DFT results

According to r2SCAN, RbCdF₂Br (P4mm) has a frequency of the highest optical mode at Γ in the computed cell of 417.6 cm^-1.
According to PBEsol, ordered AgAlS₁.₅Se₀.₅ (C2) has an orientationally averaged effective hole mass (harmonic average) of 0.556 mₑ, an arithmetic mean of the Voigt and Reuss shear moduli of 19.87 GPa, an E_Hill of 54.48 GPa, a Poisson's ratio (Hill) of 0.371 and a longitudinal sound velocity vl (polycrystalline) of 4.745 km/s.
At the PBEsol level, RhNi₃ (I4/mmm) (on the lattice of CoNi3) shows a total magnetic moment per atom of 0.6 μB per atom.
According to PBEsol, Ti3TaC2As2 (P3m1) has a bulk modulus B of 195 GPa.
At the WC level, Ta₂Co (I4/mcm) shows a DOS within ~0.4 eV of EF of 0.929 states/eV per atom.
At the PET-OMAD-S+D3(BJ) (machine-learned potential) level, Bi2Se2Te (Cm) shows a mean atomic volume of 28 Å3/atom. When Bi2Se2Te (R-3m) is measured, the volume is 29.43 Å³/atom (diffraction).
According to PET-OMat-S (machine-learned potential), ordered Mg₀.₅Zn₁.₅Pt (P6/mmm) has an elastic stiffness c44 of 43.02 GPa, a Poisson's ratio (Hill) of 0.382, a longitudinal sound velocity vl (polycrystalline) of 3.827 km/s, a S-wave velocity of the polycrystalline material of 1.674 km/s and a Debye temperature derived from elastic moduli of 220.3 K.
According to r2SCAN, HgPbS₂ (P-4m2) (at 1.5 GPa) (remark: without LO-TO splitting) has a highest phonon wavenumber at q = 0 (without LO–TO splitting) of 263 cm^-1.